compound	symmetry	experiment	theory	remark	result
orthorhombic KCdF3	Pnma	-	r2SCAN	-	magnetic moment 0.00 μB per atom
BaPbMo$_2$O$_8$	I-4, #82	-	r2SCAN	-	calculated least direct gap 3.86 eV
Pb$_2$RhF$_7$	P2$_1$/c, #14	-	r2SCAN	without LO-TO splitting	highest zone-center phonon 536 cm⁻¹
ThTe2	Pnma	-	r²SCAN+rVV10	-	magnetic moment 0.00 μB per atom
Li$_3$Mg$_2$Pd$_3$Ge$_3$	P3m1, #156	-	PBEsol	-	formation energy -0.54 eV per atom
LiAuSb	F-43m, #216	-	PBEsol	-	logarithmic mean energy of the phonons that couple 10.1 meV; London penetration depth without defects 37 nm; coherence length without defects 3471 nm; product of λ and the phonons' mean square energy 117 meV²
PdHg	P4/nmm, #129	PdHg (P4/mmm): formation enthalpy = -11.3 kcal/mol	r2SCAN	-	formation energy -0.10 eV per atom
NaInF$_4$	Cmc2$_1$, #36	-	PBE	-	volume 16.5 Å³ per atom
SrNi2As2	I4/mmm	-	a learned potential, quasi-harmonic to first order, on a structure that the potential relaxed and DFT didn't	-	mean linear thermal expansion at 300 K by a learned potential 21.4 10⁻⁶/K; mean Grüneisen parameter at 300 K by a learned potential 1.96; thermal pressure coefficient at 300 K by a learned potential 4.42 MPa/K; thermal expansion along a at 300 K by a learned potential 17.9 10⁻⁶/K; thermal expansion along b at 300 K by a learned potential 17.9 10⁻⁶/K; thermal expansion along c at 300 K by a learned potential 28.3 10⁻⁶/K
ZnAu$_2$Br$_4$	Ima2, #46	-	r²SCAN+rVV10	-	density 6.45 g/cm³; energy above competing phases 70 meV/atom; cohesive energy 2.61 eV/atom
ZnBN	P-6m2, #187	-	r²SCAN+rVV10, from the optical spectrum	-	plasma energy of the free electrons 5.13 eV
LiWN2	P63/mmc	-	r2SCAN	-	density 9.46 g/cm³; energy above competing phases 108 meV/atom; cohesive energy 5.47 eV/atom; states at Fermi level 0.44 per eV per atom
BaMg3In2	P6/mmm	-	PBEsol	-	formation energy -0.23 eV per atom
RaAuH$_2$	I4/mcm, #140	-	linear response in PBEsol	-	electron-phonon coupling λ 0.77
Li$_3$BN$_2$	C2/m, #12	-	HSE06	-	calculated band gap 4.27 eV
AlTaO$_4$	P-42$_1$m, #113	-	HSE06	-	calculated least direct gap 4.37 eV
Pt$_2$AlTaO$_8$	Immm, #71	-	a learned potential, at 300 K with vibrations, on a structure that the potential relaxed and DFT didn't	-	volume at 300 K with vibrations by a learned potential 10.57 Å³ per atom
ordered Hg$_{0.25}$Zn$_{0.75}$Te	P-43m, #215	-	r²SCAN+rVV10	-	density 6.34 g/cm³; energy above competing phases 10 meV/atom; cohesive energy 2.41 eV/atom
Cs$_2$In$_3$	I4/mmm, #139	-	r2SCAN	-	width of the hyperbolic range of photon energy 0.00 eV; chroma C* 3; lightness L* 79; redness a* -2; yellowness b* 2; share of sunlight that a flat surface absorbs 49 %
RbSm$_2$CuSe$_4$	Cmcm, #63	-	HSE06	4f levels left out	calculated band gap 1.64 eV
ScGeTe$_3$	R-3, #148	-	r²SCAN+D4	-	magnetic moment 0.00 μB per atom
UPt4Ge12	Im-3	-	r2SCAN	the magnetic order is undecided	magnetic moment 0.12 μB per atom
BaSbO$_2$Cl	Cmcm, #63	volume = 20.63 Å³/atom (diffraction)	r2SCAN	-	volume 21.1 Å³ per atom
AgSe$_2$	Pa-3, #205	-	linear response in PBEsol	-	electron-phonon coupling λ 0.69